Calculated properties

orthorhombic TiTaSi2 [Cmmm] (-3% biaxial strain in the (001) plane) was studied in PET-OMat-S (machine-learned potential), where its lowest q = 0 optical phonon frequency ν_opt (minus sign if imaginary) equals -53.68 cm⁻¹.

orthorhombic TiO2 [C222_1] was studied in PET-OMAD-S (machine-learned potential) (remark: without LO-TO splitting), where its highest-frequency Γ mode without LO–TO splitting equals 996 cm⁻¹. Experiment gives TiO2 (rutile, P42/mnm) a highest zone-centre phonon of 826 cm⁻¹ (single crystal, B2g mode).

tetragonal IrO2 [P4_2/mnm] was studied in r²SCAN, where its formation enthalpy equals -0.94 eV per atom. In experiments on it, the formation enthalpy is -0.8298 eV/atom.

hexagonal Sn2CuAu [P-6m2] was studied in MACE-MPA-0 (machine-learned potential), where its bulk modulus equals 70 GPa.

Within r²SCAN, cubic Mg3As2 [Pn-3m] (+1.6% biaxial strain in the (001) plane) (remark: without LO-TO splitting) is found to have a highest-frequency Γ mode without LO–TO splitting of 367 cm⁻¹.

A two-dimensional (2D) nanosheet of Bi2Te3 was studied in r²SCAN, where its mean nearest-neighbor separation equals 2.979 Å, its vertical distance between the top and bottom atoms equals 6.577 Å, its length of lattice vector a equals 4.391 Å, its b-axis length equals 11.02 Å and its mean distance between the Te site and its first-shell neighbors equals 3.042 Å.

Within LDA, monoclinic ordered Sn0.25Ge0.5Si0.25 [Cm] (Cm order with 62% unlike pairs) is found to have an atomic volume of 23.8 Å3/atom.

Within HSE06, trigonal AlGaIn4As6 [P3m1] (+1.6% biaxial strain in the (0001) plane) is found to have a theoretical lowest direct bandgap of 0.690 eV.

Within PBE, Cs2YAuCl6 [Fm-3m] is found to have a formation enthalpy of -1.75 eV per atom.

tetragonal Sn4AuGd2 [P-4m2] (-1.2% uniaxial strain along [100]) was studied in SevenNet-l3i5 (machine-learned potential), where its atomic volume equals 27.1 Å3/atom.

A two-dimensional (2D) nanosheet of Sn2PNCl2 was studied in r²SCAN (remark: doubtful), where its ionisation energy equals 5.97 eV.

Within SCAN, rhombohedral ordered CdSe0.5Te0.5 [R3m] (remark: doubtful: it includes the strain energy of another functional's geometry) is found to have a total energy with respect to the R-3m structure of -142.4 meV atom⁻¹.

monoclinic W2HfSi6 [C2/m] was studied in LDA (remark: doubtful: it includes the strain energy of another functional's geometry), where its formation enthalpy equals -0.43 eV per atom.

Within PBEsol, monoclinic Hf8C3N3 [C2/m] (+2% biaxial strain in the (001) plane) is found to have a DOS within ~0.4 eV of E_F of 0.426 states/eV per atom, a total energy per atom referenced to zero strain of 13.52 meV atom⁻¹ and a mean in-plane stress σ_∥ (positive = tensile) of 8.120 GPa.

A two-dimensional (2D) nanosheet of ordered Mo0.5W0.5Te2 was studied in r²SCAN, where its E_vac − E_CBM equals 3.62 eV.

hexagonal La2O3 [P-3m1] (-1.5% biaxial strain in the (0001) plane) was studied in PET-OMat-S+D3(BJ) (machine-learned potential) (remark: without LO-TO splitting), where its highest-frequency Γ mode without LO–TO splitting equals 442 cm⁻¹. When unstrained La2O3 (P-3m1) is measured, the highest zone-centre phonon is 408 cm⁻¹ (single crystal, Raman spectroscopy).

orthorhombic PbSnO3 [Amm2] was studied in HSE06, where its theoretical E_g equals 3.02 eV. Experiment gives PbSnO3 (Fd-3m) a band gap of 2.8 eV (powder, UV-vis diffuse reflectance).

Within PBEsol0, Ba2LaTaO6 [C2/m] (-2% biaxial strain in the (001) plane) is found to have a theoretical E_g of 5.65 eV.

Within MACE-MPA-0 (machine-learned potential), Mg6CdZnSe8 [Cmmm] is found to have a bulk modulus of 62 GPa.

Within PBE+U, BaCo2Ge2O8 [P1] is found to have a length of lattice vector a of 5.469 Å, a b-axis length of 5.532 Å and a c of 8.234 Å.

orthorhombic SnCoCu2Se4 [Fmm2] (+1.5% shear strain between [100] and [010]) was studied in LDA, where its mean nearest-neighbor separation equals 2.329 Å, its distance from copper to the closest atom in its first coordination shell equals 2.351 Å and its largest Cu–ligand distance in the first coordination shell equals 2.354 Å.

tetragonal Sc2O2Te [I4/mmm] was studied in PBE, where its lowest q = 0 optical phonon frequency ν_opt (minus sign if imaginary) equals 48.82 cm⁻¹.

AlSb (-1.6% uniaxial strain along [110]) was studied in PBEsol, where its atomic volume equals 28.9 Å3/atom. Experiment gives unstrained AlSb (F-43m) a volume of 28.86 Å³/atom (diffraction).

Within PET-MAD-S 1.6+D3(BJ) (machine-learned potential), Bi8Te9 [R-3m] (+1.5% biaxial strain in the (0001) plane) is found to have a total energy per atom referenced to zero strain of 2.180 meV atom⁻¹ and a mean in-plane stress σ_∥ (positive = tensile) of 0.658 GPa.